DFT results

Compound	Symmetry	System	Theory	Remark	Result	expt.
AlBP2	P-3m1	-	PBE+D3(BJ)	-	density of states within about 0.2 eV of the Fermi level 0.300 states/eV per atom	-
Ge2SSe	-	sheet, strained -1.2% along both in-plane axes	HSE06@PBE	-	ionization potential 4.74 eV	-
MoAg	P4/mmm	-	AM05	-	formation energy 0.50 eV/atom	-
MoGeSi	I4mm	-1.2% biaxial strain in the (110) plane	r²SCAN+rVV10	doubtful	density of states within about 0.2 eV of the Fermi level 0.078 states/eV per atom	-
V4Ni4GaSi3	P-43m	-	DFT-PBE	-	largest spin moment on one atom 0.760 μB	-
NaInBr4	P3m1	-	r²SCAN+D4	-	volume 27.6 Å³/atom	NaInBr4 (P212121): volume = 32.80 Å³/atom (diffraction)
GeSiC2	P3m1	+3.6% biaxial strain in the (11-20) plane, other dimensions held	GFN1-xTB (tight binding)	-	lowest optical phonon at the zone centre (negative if imaginary) 184.0 cm⁻¹	-
marcasite-type FeSe2	Pnnm	-	hybrid DFT (HSE06)	doubtful	computed smallest direct gap 2.108 eV	-